First-principles data

CaZnO2 (P3m1) / MACE-MPA-0 (machine-learned potential) / volume: 15.2 Å³/atom
Fe4Co3Pt (Cmmm), under uniaxial strain of -2% in the [010] direction / PBE / volume: 12.1 Å³/atom
Pt (Fm-3m), -1.2% biaxial strain parallel to (111) / GFN1-xTB (tight binding) / volume: 17.4 Å³/atom [experiment: unstrained Pt (Fm-3m): volume 15.09 Å³/atom (diffraction)]
Ta2O5 (Cm), under uniaxial strain of +4.5% in the [001] direction / MACE-MPA-0+D3(BJ) (machine-learned potential) / volume: 13.3 Å³/atom [experiment: unstrained Ta2O5 (Pmmm): volume 12.73 Å³/atom (diffraction)]
MgAgZnGe (F-43m) / SevenNet-l3i5 (machine-learned potential) / volume: 18.4 Å³/atom
Sc3Ta2N3O4 (I-4m2) / MACE-MPA-0 (machine-learned potential) / volume: 12.5 Å³/atom
B11 TiAg (P4/nmm), +1.6% biaxial strain parallel to (110) / EAM (force field) / volume: 17.8 Å³/atom [experiment: unstrained TiAg (P4/mmm): volume 17.17 Å³/atom (diffraction)]
rutile NbO2 (P4_2/mnm) / MACE-MPA-0 (machine-learned potential) / volume: 12.2 Å³/atom [experiment: NbO2 (I41/a): volume 11.68 Å³/atom (diffraction)]
WAg (Cmmm), at p = 2.5 GPa / rVV10 / volume: 16.9 Å³/atom
cubic Laves phase CaPd2, at p = 1.5 GPa / r2SCAN / volume: 18.6 Å³/atom
alpha-GeTe (R3m), at p = 1 GPa / r2SCAN / volume: 26.9 Å³/atom [experiment: GeTe (Fm-3m) at ambient pressure: volume 27.16 Å³/atom (diffraction)]
V6CN2 (P312) / LDA / volume: 10.1 Å³/atom
ordered W0.5Mo0.5O2 (P-6m2) / PBE+D3(BJ) / volume: 11.5 Å³/atom
Ta2WMo2 (Fmmm) / EAM (force field) / volume: 16.6 Å³/atom
Ba2BiTaSe6 (Fm-3m) / PBE / volume: 31.0 Å³/atom
B2 CoFe (Pm-3m) / PBEsol / volume: 11.0 Å³/atom [experiment: volume 11.66 Å³/atom (diffraction)]